Calculated properties

According to r²SCAN+D3(BJ), the (001) surface of Ag3Al (space group C2/c) (4.7 Å film) has a work function Φ of 4.48 eV.
According to PET-OMAD-S (machine-learned potential), Ca3Ag2Ga (space group No. 123) has an elastic modulus C44 of 28.37 GPa and a polycrystalline Poisson's ratio ν (Hill average) of 0.280.
At the vdW-DF-cx level, Ag3AuAl4S2Te6 (space group No. 1) shows a conduction-band effective mass of 0.13 m_0.
According to r²SCAN+rVV10, the (110) surface of Cs2WBr6 (space group Fm-3m) (11.2 Å film) has a near-Fermi-level density of states (DOS, window half-width ≈ 0.2 eV) of 1.494 states/eV per atom.
At the hybrid DFT (HSE06) level, a slab cut parallel to the (100) plane of ScPd5Ag2 (about 8 Å thick ({110} on the underlying tetragonal axes), with Zn for the outermost Ag) shows a near-Fermi-level density of states (DOS, window half-width ≈ 0.2 eV) of 0.175 states/eV per atom.
According to DFT (r2SCAN), the CsNaTe(100) surface (space group No. 129) (7.9 Å film) has an E_vac − E_CBM of 1.85 eV.
According to hybrid DFT (HSE06), a V_C^{0} center in MgMnC2O6 (space group No. 148) (40-atom cell) has a calculated largest spacing between adjacent energy levels near the Fermi level of 2.088 eV, a calculated energy of the lowest unoccupied state relative to the highest occupied state of 0.518 eV, a net spin magnetization integrated over the cell of 16 Bohr magnetons and a highest spin magnetic moment among all atomic sites of 4.608 Bohr magnetons.
At the hybrid DFT (HSE06) level, a Mg_In center (4-fold site) in In2Ga2N3As (space group No. 160) (1 in 8) (remark: doubtful: it includes the strain energy of another functional's geometry) shows a ΔE_sub of -1.67 eV.
According to HSEsol, Ca4AuSnN2 (space group No. 38) has a calculated E_gap of 0.00 eV.
At the hybrid DFT (HSE06) level, the NaTaN2(110) surface (space group No. 122) (3.8 Å film) shows an IP of 4.51 eV.
According to vdW-DF-C09, the CrIr3(001) surface (space group No. 59) (9.3 Å film) has a near-Fermi-level density of states (DOS, window half-width ≈ 0.2 eV) of 1.379 states/eV per atom.
According to hybrid DFT (HSE06), a slab cut parallel to the (110) plane of ScSbSe (about 11 Å thick (on the ordered crystal's own axes)) has a work function Φ of 3.60 eV.
At the hybrid DFT (HSE06) level, a V_Mg^{0} center (11-fold site) in SrMg6Au4 (space group No. 187) (33-atom cell, from the pure elements) (remark: doubtful: it includes the strain energy of another functional's geometry) shows an energy of formation of 1.46 eV.
Experimentally, Gd2S3 (Pnma) has a = 7.342, b = 3.932, c = 15.284 Å (293 K, diffraction, on the paper's own axes) and a density of 6.15 g/cm³ (orthorhombic). At the DFT (PBEsol) level, alpha-Gd2S3 shows a lattice constant a of 7.243 Å, a lattice constant b of 3.897 Å, a unit-cell edge length c of 15.06 Å, a crystal density of 6.418 g cm⁻³, an average nearest-neighbour interatomic distance of 2.738 Å and a separation of the closest pair of atoms of 2.728 Å.
At the DFT (PBEsol) level, the SrCu3(11-20) surface (space group No. 194) (10.4 Å film) (remark: doubtful) shows a near-Fermi-level density of states (DOS, window half-width ≈ 0.2 eV) of 0.538 states/eV per atom.
At the DFT (r2SCAN) level, a Ga_Ge center in Co6SiGe2 (space group No. 189) (1 in 6) shows a lattice constant a of 6.613 Å, a unit-cell edge length c of 2.701 Å and a volumetric strain based on volume per atom of 0.041 %.